Simulation summary

| formula | symmetry | case | functional | remark | result | measured |
|---|---|---|---|---|---|---|
| Al₈Mg₃Si₃P₁₄ | P1 | - | PBEsol | - | shear modulus 39 GPa; Young's modulus 101 GPa | - |
| BeLaSi | P6₃/mmc | - | r2SCAN | - | energy of formation -0.61 eV/atom | - |
| Mg4CdS5 | P3m1 | - | r2SCAN | - | net moment 0.00 μB/atom | - |
| InNb₅TaSb | Cmmm | - | r2SCAN | - | shear modulus 45 GPa; Young's modulus 125 GPa | - |
| BiTmO₃ | R-3 | carriers: electrons | a thermal average over PBEsol's bands (fitted to HSE06's) | - | electrons' conductivity mass on HSE06's bands 0.716 mₑ | - |
| AlYF₆ | Fm-3m | - | r2SCAN | - | volume 15.7 Å³/atom | - |
| NbTiInBaO₆ | R3m | - | r2SCAN+rVV10 | - | energy of formation -2.85 eV/atom | - |
| SrErAl3SiO3N4 | P63mc | - | G0W0@r2SCAN | 4f levels left out | least direct gap by G0W0 from r2SCAN 4.34 eV; excess of the least direct gap over the band gap by G0W0 from r2SCAN 0.00 eV | - |
| B1 BeO | - | - | HSE06 | - | energy of formation -2.37 eV/atom | BeO (P63mc): formation enthalpy -610 kJ/mol (298 K) |
| GaCd₂AsS₂ (162) surface | Pmn2₁ | - | r2SCAN+rVV10 | - | surface energy 0.66 J/m2 | - |
| HgSn6 | Cmcm | (113) surface | r2SCAN+rVV10 | - | surface energy 0.65 J/m2 | - |
| CuTi₂Hf | P4/mmm | - | r2SCAN | - | net moment 0.00 μB/atom | - |
| NbLa₂BaN₄F | I4/mcm | - | HSE06 | - | calculated least direct gap 1.94 eV; calculated band gap with spin-orbit coupling 1.94 eV | - |
| AlTi3B6O16 | Cm | - | r2SCAN+U | - | energy of formation -2.87 eV/atom | - |
| Au₅Pd₄Sm | P4/m | - | r2SCAN | - | energy of formation -0.41 eV/atom | - |
| Ni₃Co₂Ti₄ScLi₃Ge₅ | P1 | - | r2SCAN+rVV10 | - | energy above competing phases 11 meV/atom; cohesive energy 4.72 eV/atom | - |
| Fe₁₆MnTi₇Si₈ | R3m | - | r2SCAN | - | volume 11.2 Å³/atom | - |
| Ba2Hg(BO3)2 | Pbcn | (010) surface | r2SCAN | - | surface energy 0.35 J/m2 | - |
| Nb₅As₄ | I4/m | - | r2SCAN | - | shear modulus 67 GPa; Young's modulus 169 GPa | - |
| SrCaVMoO6 | Pc | - | r2SCAN | - | volume 11.7 Å³/atom | - |
| InS | Pnnm | - | r2SCAN | - | volume 27.4 Å³/atom | volume 23.29 Å³/atom (diffraction) |
| Ca2PtInGaAs3 | P3m1 | - | r2SCAN+rVV10 | - | shear modulus 33 GPa; Young's modulus 84 GPa | - |
| Ta₂BBi | Cmcm | - | r2SCAN | - | density 13.03 g/cm³; energy above competing phases 180 meV/atom; cohesive energy 6.34 eV/atom; states at Fermi level 0.46 per eV per atom | - |
| Al₆Mg₅O₁₄ | P-1 | - | r2SCAN | - | shear modulus 103 GPa; Young's modulus 261 GPa | - |